First-principles data

With r2SCAN+rVV10, we obtain for a (110)-oriented B4Cr surface (space group #71) (9.6 Å thick film) (remark: doubtful) a D(E) averaged from about 0.2 eV below to about 0.2 eV above EF of 0.317 states/eV per atom.
With PBE+D2, we obtain for ordered Mg0.5Zn0.5SiN2 (space group #7) a calculated band gap of 3.57 eV.
With DFT (r2SCAN), we obtain for a (100)-oriented NbO5Ta surface (space group #31) (9.6 Å thick film) (remark: doubtful: it includes the strain energy of another functional's geometry) a γ_surf of 0.89 J/m².
Calculations on Ag2InGaTe4 (space group I-4) with DFT (PBEsol) yield a θD from elastic constants of 173.6 K.
Calculations on a (100)-oriented GeN2OSi surface (space group #4) (9.7 Å thick film) with DFT (PBE) yield a γ_surf of 1.58 J/m².
With DFT (r2SCAN), we obtain for a 2D slab of Cl3Sc an average in-plane Young's modulus Y2D of 23.04 N/m.
With DFT (r2SCAN), we obtain for the (100) surface of Si2CGe (space group Pmn21) (6.7 Å film) a calculated band gap of 0.75 eV.
With r2SCAN+rVV10, we obtain for a Bi-for-Sr substitution (BiSr) in HfO3Sr (space group #74) (1/6 substitution) (remark: doubtful) a total spin moment ms of the cell of 0.500 μ_B and a highest spin magnetic moment among all atomic sites of 0.208 μ_B.
Calculations on a (110)-oriented Al2RhRu surface (space group #123) (10.6 Å thick film) with DFT (PBE) yield a calculated band gap of 0.00 eV.
Calculations on γ′-AlCu3 with DFT (PBE) yield a formation energy of -0.19 eV/atom. When AlCu3 (phase not stated) is measured, the formation enthalpy is -16.8 kcal/mol (298 K).
Calculations on O12Si3Sn2Ti (space group #3) with HSEsol (remark: doubtful: it includes the strain energy of another functional's geometry) yield an energy of mixing ΔE_mix (reference states: TiSiO4 and SnSiO4, both in space group P2) of -5.226 meV atom⁻¹.
With WC, we obtain for a (110)-oriented zinc blende GaN surface (space group #216) (11.3 Å thick film) an ionisation energy of 5.82 eV. Experimentally, GaN (P63mc) has an ionisation energy of 7.5 eV (p-type; sum of electron affinity and band gap).
Calculations on a neutral As vacancy defect (VAs) in AsGa3Sb2 (space group #156) (24-atom cell, chemical potentials of the pure elements) with PET-OMAD-S (machine-learned potential) yield an energy of formation of 2.49 eV.
With DFT (LDA), we obtain for a (10-10)-oriented ordered Ge0.75Si0.25 surface (space group #186) (d_slab = 3.4 Å, hydrogen termination) an E_vac − E_CBM of 3.33 eV.
Calculations on Se2Ta (space group #12) with PBE+D3(BJ) yield a formation energy of -0.81 eV/atom.
With DFT (PBEsol), we obtain for InS2Tl-III (space group #194) a formation energy of -0.55 eV/atom.
With DFT (LDA), we obtain for Cd6Se5Te (space group #146) a calculated widest DOS gap near the Fermi level EF of 0.428 eV and a calculated HOMO-LUMO gap of 0.428 eV.
With DFT (PBE), we obtain for a (001)-oriented BrCl2K3 surface (space group #71) (6.9 Å thick film) a mean nearest-neighbour distance of 3.202 Å, a distance between the top and bottom atomic planes of the slab of 4.511 Å and a min. internuclear distance of 3.190 Å.
With DFT (PBEsol), we obtain for GeMg2Se3 (space group #164) a V/N of 21.6 Å3/atom.
Calculations on F6Rb2Sn (space group #164) with PET-MAD-S 1.6 (machine-learned potential) yield a formation energy of -3.02 eV/atom.
Calculations on ordered Zn0.75Cd0.25S0.5Se0.5 (space group #42) with Stillinger-Weber (force field) yield a V/N of 22.6 Å3/atom.
With DFT (LDA), we obtain for a (010)-oriented Al6As4PSb surface (space group #8) (12.3 Å thick film) (remark: doubtful: it includes the strain energy of another functional's geometry) a γ_surf of 0.93 J/m².
Calculations on a neutral Fe vacancy defect (VFe) (site 3 of 3) in Fe7Ru (space group #187) (24 atoms per supercell) with DFT (r2SCAN) (remark: doubtful) yield a mean outward displacement of first-shell atoms from the defect site of -0.068 Å and a maximum atomic displacement in the host lattice of 0.209 Å.
Calculations on a (111)-oriented slab of HfIr3 (≈9 Å thick, Hf → Zr substitution at the outermost Hf sites) with revPBE yield a workfunction of 4.19 eV.
Calculations on a (11-20)-oriented ordered Hg0.5Cd0.5Se0.5Te0.5 surface (space group #160) (9.1 Å thick film) with hybrid DFT (HSE06) yield a calculated Eg^dir of 1.642 eV.
With hybrid DFT (HSE06), we obtain for a (110)-oriented CsCl-type CsI surface (16.5 Å thick film) an ionisation energy of 5.64 eV. Experiment gives CsI (Pm-3m) an ionisation energy of 6.45 eV (photoelectric threshold).
With DFT (PBE), we obtain for a (100)-oriented GeSiW surface (space group #65) (7.0 Å thick film) a mean nearest-neighbour distance of 2.562 Å, a distance between the top and bottom atomic planes of the slab of 5.099 Å and a min. internuclear distance of 2.499 Å.
With DFT (PBE), we obtain for an In-for-Zn substitution (InZn) in PdTiZn2 (space group #123) (x_In = 6.25%) a D(E) averaged from about 0.4 eV below to about 0.4 eV above EF of 0.743 states/eV per atom.
Calculations on a 2D slab of ordered Sn0.5Ge0.5HfO3 with DFT (PBEsol) yield a calculated band gap of 3.15 eV.
Calculations on Ag5CoPd3Sn3 (space group #156) with MACE-MPA-0 (machine-learned potential) yield a V/N of 17.7 Å3/atom.
With DFT (PBE), we obtain for t-Se a calculated widest DOS gap near the Fermi level EF of 0.412 eV and a calculated HOMO-LUMO gap of 0.412 eV. Experimentally, Se (P3221) has a band gap of 1.8 eV (hexagonal selenium, quoted experimental value).
Calculations on the (001) surface of MgO (space group Fm-3m) (12.5 Å film) with DFT (PBE) yield an E_vac − E_CBM of 1.40 eV. In experiments on MgO (Fm-3m), the electron affinity is 1.2 eV.